Compound  Symmetry  Case  Theory  Remark  Result  lab value
BN  P-6m2  -  rev-vdW-DF2  -  elastic stiffness coefficient c33 36.56 GPa; elastic stiffness coefficient c44 6.22 GPa; Voigt-Reuss-Hill Poisson ratio ν_VRH 0.220  BN (cubic, F-43m): Poisson's ratio = 0.12
ordered Zr0.4Ti0.6N  I4/mmm  +0.75% equibiaxial strain in (001)  RPBE  -  density of electronic states g(E) within roughly 0.2 eV on either side of the Fermi level 0.461 states/eV per atom; E(ε) − E(0) 1.987 meV atom⁻¹; average in-plane stress (tensile positive) 3.997 GPa  -
NaLa2FeO6  R-3  -1% equibiaxial strain in (11-20)  PBEsol  -  net magnetic moment μ 0.30 μB/atom  -
wurtzite ZnO  P63mc  -2.4% biaxial strain in the (0001) plane, other dimensions held  SevenNet-l3i5+D3(BJ) (machine-learned potential)  -  E(ε) − E(0) 14.23 meV atom⁻¹; average in-plane stress (tensile positive) -8.187 GPa  -
SnWO5  Pmc21  +1.6% (100) biaxial strain, out-of-plane dimension fixed  PBE  -  nearest-neighbor distance averaged over all atoms 1.886 Å; shortest center-to-vertex distance in the W coordination polyhedron 1.813 Å; maximum first-shell bond length around tungsten 1.888 Å  -
LaNbO4  I41/a  -  SCAN  doubtful  hole conductivity effective mass (directional harmonic mean) 2.255 m0  -
IrMnS4  P21/c  -  MACE-MPA-0 (machine-learned potential)  -  atomic volume 14.4 A^3/atom  -
ζ′-Ag2Ga  -  under an applied pressure of 3 GPa  PBEsol  -  atomic volume 15.8 A^3/atom  -
ordered In0.75Ga0.25Se  P3m1  +2% (0001) biaxial strain, out-of-plane dimension fixed  PBE+D3(BJ)  -  nearest-neighbor distance averaged over all atoms 2.632 Å; shortest center-to-vertex distance in the In coordination polyhedron 2.629 Å; maximum first-shell bond length around indium 2.792 Å  -
ZrTiH2  Pm  -1.5% biaxial strain in the (001) plane  PBE  -  atomic volume 11.4 A^3/atom  -
ordered Zr0.25Ti0.75O2  Cm  shear strain of +4.5% between the [001] and [010] directions  PBE  -  shearing stress (τ) 2.176 GPa  -
beta-NaS  -  -  HSE06@PBE  -  theoretical bandgap energy 2.33 eV  -
VHfSi2  P21/m  -  PET-MAD-S 1.6 (machine-learned potential)  without LO-TO splitting  highest optical phonon frequency at Γ 456 1/cm  -
Ag3Sb  Pmm2  -  LDA  -  atomic volume 18.5 A^3/atom  volume = 18.93 Å³/atom (diffraction)
MgS  P63mc  -1.5% equibiaxial strain in (11-20)  LDA  -  hole conductivity effective mass (directional harmonic mean) 0.631 m0; E(ε) − E(0) 2.595 meV atom⁻¹; average in-plane stress (tensile positive) -1.107 GPa  -
NaOH  Pbcm  -  PBE  -  ΔHf -1.31 eV atom⁻¹  NaOH (rhombic, Cmcm): formation enthalpy = -425 kJ/mol (298 K)
Fe2P-type BaCl2  -  uniaxially strained by -1.5% along [11-20]  PBEsol  -  atomic volume 27.9 A^3/atom  unstrained BaCl2 (Fm-3m): volume = 32.95 Å³/atom (diffraction)
In5S5Cl  P21/m  +0.75% equibiaxial strain in (001)  PET-MAD-S 1.6 (machine-learned potential)  -  E(ε) − E(0) 0.535 meV atom⁻¹; average in-plane stress (tensile positive) 0.465 GPa  -
Cs6Ni2O5  C2/m  -  PBE+U  -  theoretical Eg sampled on the k-grid (possibly larger than the full-zone gap, set to 0 when less than 0.1 eV) 1.98 eV  -
Ge2N2O  Cmc21  -3.6% (100) biaxial strain, out-of-plane dimension fixed  PBEsol  doubtful  hole conductivity effective mass (directional harmonic mean) 2.174 m0; E(ε) − E(0) 22.16 meV atom⁻¹  -
ordered Ga0.5Al0.5N  P3m1  -  PBE  -  theoretical bandgap energy 2.90 eV  -
ZrTi4Nb3N8  R3m  at 10 GPa  r2SCAN  -  density of electronic states g(E) within roughly 0.4 eV on either side of the Fermi level 0.383 states/eV per atom  -
YbMg2Sb2  P-3m1  -  r2SCAN  -  atomic volume 28.0 A^3/atom  volume = 28.24 Å³/atom (diffraction)
ordered ZnS0.5Te0.5  P-4m2  -2.25% equibiaxial strain in (110)  PET-OMAD-S (machine-learned potential)  -  atomic volume 22.9 A^3/atom  -
WMo2  Fmmm  +1.5% equibiaxial strain in (001)  RPBE  -  density of electronic states g(E) within roughly 0.2 eV on either side of the Fermi level 0.556 states/eV per atom; average Fermi velocity 7.333 10⁵ m/s  -
Ga2PAs  Cm  +4.5% biaxial strain in the (001) plane  GFN1-xTB (tight binding)  -  atomic volume 24.4 A^3/atom  -
ordered Sn0.375Ge0.0625Si0.5625  R3m  -  PBEsol  -  theoretical bandgap energy 0.00 eV  -
TiTaCN  R3m  -  LDA  -  atomic volume 10.0 A^3/atom  -
ordered Ge1.5Si1.5N4  P-6  -  PBEsol  doubtful: it includes the strain energy of another functional's geometry  ΔHf -0.71 eV atom⁻¹  -
LiSrTiH6  F-43m  -  PET-OMat-S (machine-learned potential)  -  lowest zone-center optical phonon frequency (negative if imaginary) 150.9 1/cm  -
Ba3WO6  R-3  +1.6% biaxial strain in the (0001) plane  CHGNet 0.3.0 (machine-learned potential)  -  atomic volume 19.5 A^3/atom  -
Cd2ZnS2Se  I-4m2  -0.5% equibiaxial strain in (001)  PBE0@PBE  -  theoretical bandgap energy 2.71 eV  -